DFT-LDA run on TiTaNbCo in F4̄3m finished: atomic volume = 14.6 Å³ per atom
LAK run on Sr3WSe6 in C2/m (remark: doubtful: it includes the strain energy of another functional's geometry) finished: formation energy = -1.24 eV atom⁻¹
GGA-PBEsol run on triclinic copper tungstate, +1.2% equibiaxial strain in (001) finished: atomic volume = 11.2 Å³ per atom; vs observed: unstrained CuWO4 (P-1): volume = 11.10 Å³/atom (diffraction)
r²SCAN+D3(BJ) run on C₄H₁₀N₂S₄ in P2₁/c, under 2 GPa pressure finished: atomic volume = 11.0 Å³ per atom